DFT results

Task: estimate the r²SCAN+SOC result for PdPtGeSi(010) (space group Pmc21, orthorhombic) (18.3 Å film).
Answer: work function Φ 4.2 eV

Q: What does vdW-DF give for MoWC(11-20) (space group P3m1, trigonal) (7.6 Å film)?
A: The work function Φ is 3.9 eV.

Task: estimate the DFT (PBEsol) result for the (11-20) surface plane of tungsten monophosphide (WP) (space group P-6m2, hexagonal) (6.4 Å film).
Answer: work function Φ 4.7 eV

Q: What does DFT (PBE) give for a (111)-oriented slab of In3Y (about 11 Å thick, with Pb for the outermost In)?
A: The work function Φ is 3.7 eV.

Q: What does r2SCAN meta-GGA give for Mo2Ti2CN(100) (space group I-4m2, tetragonal) (6.4 Å film)?
A: The work function Φ is 4.0 eV.

Task: estimate the r2SCAN meta-GGA result for the (100) surface of Ta2Ga3 (space group P4/m) (15.8 Å film).
Answer: work function Φ 4.0 eV

Task: estimate the WC result for a (001) film of HfC (about 12 Å thick, with W for the outermost Hf).
Answer: work function Φ 4.1 eV

Q: What does DFT-LDA give for Al2Pd(311) (space group Fm-3m, cubic) (3.6 Å film)?
A: The work function Φ is 4.4 eV.

Task: estimate the DFT (PBE) result for ordered Ta0.5Nb0.5P(100) (space group Imm2, orthorhombic) (6.7 Å film).
Answer: work function Φ 4.7 eV

Task: estimate the PBE+D3(BJ) result for the (11-20) surface of AgAl (space group P-6m2) (4.5 Å film).
Answer: work function Φ 4.4 eV

Task: estimate the vdW-DF-C09 result for the (0001) surface of delta-Ni2Al3 (space group P-3m1) (9.8 Å film).
Answer: work function Φ 4.0 eV

Task: estimate the DFT-LDA result for D0a AlCu3(100) (4.2 Å film).
Answer: work function Φ 4.7 eV

Q: What does DFT-LDA give for the (100) surface of Zr3Si2 (space group P4/mbm) (3.6 Å film)?
A: The work function Φ is 3.9 eV.

Q: What does r2SCAN meta-GGA give for SnCuAg(001) (space group I4/mmm, tetragonal) (12.6 Å film)?
A: The work function Φ is 4.4 eV.

Task: estimate the DFT (PBEsol) result for CuAgS2(010) (space group P21/c, monoclinic) (4.8 Å film).
Answer: work function Φ 5.8 eV

Q: What does DFT (PBE) give for NiCo2VSi2(010) (space group P21/m, monoclinic) (5.3 Å film)?
A: The work function Φ is 4.6 eV.

Task: estimate the DFT (PBE) result for the (100) surface of Nb2CTe (space group Imm2) (6.4 Å film).
Answer: work function Φ 3.9 eV

Q: What does DFT (PBEsol) give for NiCo5Fe6(010) (space group Cmmm, orthorhombic) (17.8 Å film)?
A: The work function Φ is 4.9 eV.

Q: What does r²SCAN+rVV10 give for an isolated sheet of 1T-chromium ditelluride (space group P-3m1, trigonal) (3 layers)?
A: The work function Φ is 5.6 eV.

Task: estimate the DFT (PBEsol) result for FeNi(11-20) (space group P-6m2, hexagonal) (7.4 Å film).
Answer: work function Φ 4.3 eV

Task: estimate the DFT (PBE) result for B_C in a sheet of carbon (C) (under +3.2% of biaxial strain in its plane, 1 in 32).
Answer: work function Φ 5.3 eV

Experiment gives K (bcc, Im-3m) a work function of 2.22 eV (photoelectric).
Task: estimate the DFT (PBEsol) result for the (111) surface of K (space group Im-3m) (9.0 Å film).
Answer: work function Φ 2.2 eV

As measured, PtSi (Pnma) has a work function of 5.4 eV (approximate mid-value of reported values).
Task: estimate the DFT (PBEsol) result for MnP-type platinum monosilicide(001) (11.8 Å film).
Answer: work function Φ 4.8 eV

When NbN (phase not stated) is measured, the work function is 3.92 eV.
Q: What does revPBE give for WC-type niobium(III) nitride(11-20) (5.9 Å film)?
A: The work function Φ is 3.5 eV.

Experimentally, Sr (Fm-3m) has a work function of 2.59 eV (experimental value quoted from Michaelson's 1977 compilation).
Task: estimate the AM05 result for bcc strontium(311) (6.5 Å film).
Answer: work function Φ 1.0 eV

Task: estimate the PBE+rVV10L result for NiRuGe2(100) (space group P21, monoclinic) (14.3 Å film).
Answer: work function Φ 4.5 eV

Q: What does DFT (PBEsol) give for PdAsSe(110) (space group P213, cubic) (8.6 Å film)?
A: The work function Φ is 5.1 eV.

Experiment gives Cr3Te4 (C2/m) a work function of 5.49 eV (film, 7 nm, synchrotron photoemission).
Q: What does DFT (PBE) give for monoclinic Cr3Te4(110) (11.2 Å film)?
A: The work function Φ is 4.7 eV.

Q: What does DFT (PBE) give for an isolated sheet of NbZrHfS6 (space group Cm, monoclinic) (2 layers)?
A: The work function Φ is 5.4 eV.

Task: estimate the DFT (PBEsol) result for an isolated sheet of Sn2GeTe4Se2.
Answer: work function Φ 5.2 eV

Q: What does r2SCAN meta-GGA give for Bi_Te (next to 3 In and 3 Sb) in a sheet of InSbTe3 (1 in 12)?
A: The work function Φ is 5.1 eV.

Task: estimate the DFT (PBEsol) result for Sb_Ta in a sheet of tantalum disulphide (TaS2) (1 in 12).
Answer: work function Φ 5.3 eV